First-principles data

Calculations on hexagonal Ba₂Ir intermetallic [P6₃/mmc] with r²SCAN+rVV10 yield a calculated band gap of 0.00 eV.
With r2SCAN, we obtain for tetragonal Sc₂GaSi₂ (scandium gallium silicide) [P4/mbm] a calculated band gap of 0.00 eV.
Calculations on Ag4SnGe3P4H12I8Br4 [P1] with HSE06 yield a calculated band gap of 2.60 eV.
Experiment gives BeO (P63mc) a band gap of 10.6 eV (wurtzite). With HSE06, we obtain for wurtzite BeO [P63mc] a calculated band gap of 9.58 eV.
Calculations on rhombohedral Ti₆Ir₂C₅ (titanium iridium carbide) [R-3m] with r2SCAN yield a calculated band gap of 0.00 eV.
Calculations on trigonal HfZr₂Al₁₂C₁₂ (hafnium zirconium aluminum carbide) [P-31m] with HSE06 yield a calculated band gap of 0.33 eV.
Calculations on tetragonal Rh₅AsP₂ [I4/mmm] with r2SCAN yield a calculated band gap of 0.00 eV.
In the lab, Zn2VN3 (alloy, P63mc) shows a band gap of 2.15 eV (film, optical transmittance edge). Calculations on orthorhombic Zn₂VN₃ (zinc vanadium nitride) [Cmc2₁] with HSE06 yield a calculated band gap of 2.35 eV.
Experiment gives Li2W2O7 (P-1) an optical gap of 4.03 eV (powder, absorption onset in UV-Vis diffuse reflectance). Calculations on triclinic Li₂W₂O₇ (lithium ditungstate) [P-1] with GW (G0W0 from r²SCAN) yield a calculated band gap of 5.96 eV.
Calculations on In3Ga4Al5As12 [I-4] with DD-RSH-CAM with spin-orbit coupling yield a calculated band gap of 1.69 eV.
Calculations on Ag2BeGeSe4 [I-4] with HSE06 yield a calculated band gap of 1.69 eV.
With HSE06, we obtain for orthorhombic Li₂MgSiTe₄ [Pmn2₁] a calculated band gap of 2.29 eV.
Measurements on Zr3N4 (Pnma) find a band gap of 1.8 eV (optical absorption). Calculations on o-zirconium(IV) nitride with DD-r²SCANH with spin-orbit coupling yield a calculated band gap of 2.03 eV.
With HSEsol, we obtain for monoclinic Y₂Cu₅Be₂Al₃ intermetallic [C2/m] a calculated band gap of 0.00 eV.
With r2SCAN, we obtain for orthorhombic RhSn₁₁Ge₃SbO₃₂ [Fmm2] a calculated band gap of 0.33 eV.
Calculations on rhombohedral ordered Mg₀.₅Zn₀.₅Te [R3m] with HSE06 yield a calculated band gap of 2.34 eV.
With r2SCAN, we obtain for NaSrPaZrO6 [P-1] a calculated band gap of 3.84 eV.
With HSE06, we obtain for cubic Li₃NbS₄ (lithium niobium sulfide) [P-43m] a calculated band gap of 3.80 eV.
Calculations on Sc4GaS2 [Cmcm] with HSE06 yield a calculated band gap of 0.00 eV.
With r²SCAN+rVV10, we obtain for triclinic ordered Cs₀.₅Li₀.₅Sn [P-1] a calculated band gap of 0.42 eV.
Calculations on monoclinic KCu₂PaSe₄ (potassium copper protactinium selenide) [C2/m] with an optimally tuned hybrid with spin-orbit coupling yield a calculated band gap of 1.86 eV.
With HSE06, we obtain for rhombohedral In₈W₇Se₁₅S₇ [R3] a calculated band gap of 0.98 eV.
With HSE06, we obtain for rhombohedral MgHfSe₃ (magnesium hafnium selenide) [R-3] a calculated band gap of 2.04 eV.
With HSE06, we obtain for tetragonal Ni₅Zn₃GaAs (nickel zinc gallium arsenide) [P4mm] a calculated band gap of 0.00 eV.
Experimentally, CdCl2 (R-3m) has a band gap of 6.4 eV (single crystal, near-normal-incidence reflectance). Calculations on CdCl2 [R-3m] with evGW0 yield a calculated band gap of 6.22 eV.
With HSE06, we obtain for tetragonal Gd₂NH₃ [I-42d] a calculated band gap of 2.24 eV.
Calculations on triclinic TlSb₃₁O₄₈ [P1] with r²SCANh yield a calculated band gap of 2.04 eV.
Calculations on Si16BC14N [I-42m] with HSE06 yield a calculated band gap of 1.64 eV.
Calculations on Rb4(O2)3 [P1] with HSE06 yield a calculated band gap of 0.00 eV.
Calculations on triclinic Cs₂Rb₃Sr₂Ta₂O₈F₃ [P-1] with HSE06 yield a calculated band gap of 5.03 eV.
With r2SCAN, we obtain for trigonal Ti₅Pt₂B₈ (titanium platinum boride) [P-3m1] a calculated band gap of 0.00 eV.
Calculations on monoclinic TlGd₄Al₃Nb₂O₁₆ [P2₁/c] with HSE06 yield a calculated band gap of 3.87 eV.